Ba₅Fe₁₁BO₂₃ (P3, #143) by r²SCAN (remark: the magnetic order is undecided) -> net magnetization 0.12 μB/atom
ScCr2Be6 (R-3m) by r²SCAN -> E_f -0.16 eV atom⁻¹
La₂O(CN₂)₂ (C2/c, #15) by r²SCAN+rVV10 -> atomic volume 13.7 Å^3/atom; vs measured: volume = 13.86 Å³/atom (diffraction)
AlSiTe3 (P-31m) by vdW-DF3-opt2 -> E_f -0.25 eV atom⁻¹
tungsten molybdenum boride (WMo₃B₂) (Fmm2, #42) by r²SCAN -> E_f -0.32 eV atom⁻¹
potassium zinc arsenide (KZnAs) (P-6m2, #187) by HSE06 -> E_f -0.54 eV atom⁻¹
BaCu2 (P6/mmm) by r²SCAN -> E_f 0.01 eV atom⁻¹
Na2Li3B5O10 (P21/c) by HSE06 -> computed E_gap 6.91 eV
CsKI₂Cl₂ (I4mm, #107) by r²SCAN+rVV10 -> atomic volume 40.2 Å^3/atom
Pb₂PO₃F₃ (Cc, #9) by r²SCAN+rVV10 -> atomic volume 14.5 Å^3/atom
TbFeH3 (Pm-3m) by PBE -> theoretical density 8.09 g cm⁻³, energy relative to the most stable decomposition products 86 meV atom⁻¹, DOS at E_F 0.05 per eV per atom
K2PoTe2 (Cmce) by r²SCAN+rVV10 -> net magnetization 0.00 μB/atom